First-principles data

r2SCAN+rVV10 predicts that Ba2NiTiO5 (space group P63/mmc) has a maximum local magnetic moment of 1.56 μ_B, a Js of 0.00 T and a magnetic energy difference ΔE = E_other − EFM (lowest-energy other order) of -155 meV per magnetic atom.

r2SCAN, for the best-conducting or the mean polarisation predicts that NaHfSe2 (space group P-3m1) (wavelength: 633, thickness: 10) has a lowest plasmon energy ħω_p (highest-conductivity or averaged polarization) of 1.75 eV and a ħω at interband Im ε = 1 (best-conducting or mean polarization) of 0.59 eV.

r2SCAN+rVV10 with independent particles and HSE06's gap, where absorption reaches 1 per μm predicts that NaBaCuO3 (space group P2/m) (remark: by direct transitions alone, 0.07 eV above the indirect gap) has an absorption onset (α = 1 μm⁻¹) of 2.58 eV.

r2SCAN+rVV10 gives Li2ZnGa (space group P63/mmc) a ρ of 3.74 g/cm³, a formation energy ΔEcp relative to the most competing phases of 107 meV per atom, a cohesive energy Ec of 2.20 eV atom⁻¹ and a density of states at the Fermi level of 0.43 per eV per atom.

HSE06 predicts that Ba10V6O25 (space group P-6) has a calculated band gap of 3.68 eV.

r2SCAN gives calcium nickel nitride (CaNiN) (space group P42/mmc) a V/N of 14.6 Å3/atom. As measured, it has a volume of 14.98 Å³/atom (diffraction).

r2SCAN+rVV10 predicts that BaCaTe2 (space group R-3m) has a V/N of 37.3 Å3/atom.

r2SCAN+rVV10 predicts that SrGe2Se3 (space group P-3m1) has a magnetic moment of 0.00 μ_B/atom.

r2SCAN predicts that ZrMnAs (space group P-62m) has a ΔEf of -0.86 eV atom⁻¹.

HSE06 gives trilithium hexafluoroaluminate (Li3AlF6) (space group Fm-3m) a calculated band gap of 8.99 eV.

r2SCAN predicts that GeSb2O6 (space group P312) has a ρ of 6.16 g/cm³, a formation energy ΔEcp relative to the most competing phases of 92 meV per atom and a cohesive energy Ec of 4.40 eV atom⁻¹.

r2SCAN+rVV10 predicts that Zr2HS3Br3 (space group P1) has a V/N of 25.8 Å3/atom.

r2SCAN+rVV10 predicts that Li2BaAg2Bi2 (space group R-3m) has a magnetic moment of 0.00 μ_B/atom.

r2SCAN+rVV10 predicts that Sr2PbSe3 (space group P4/mmm) has a V/N of 30.0 Å3/atom.

PBE gives ZrNbGaC (space group P-3m1) a ρ of 6.98 g/cm³, a formation energy ΔEcp relative to the most competing phases of 11 meV per atom, a cohesive energy Ec of 6.56 eV atom⁻¹ and a density of states at the Fermi level of 0.30 per eV per atom.

r2SCAN+U predicts that Cu2NiMnO6 (space group R3) has a maximum local magnetic moment of 2.54 μ_B, a Js of 0.12 T and a magnetic energy difference ΔE = E_other − EFM (lowest-energy other order) of -24.9 meV per magnetic atom.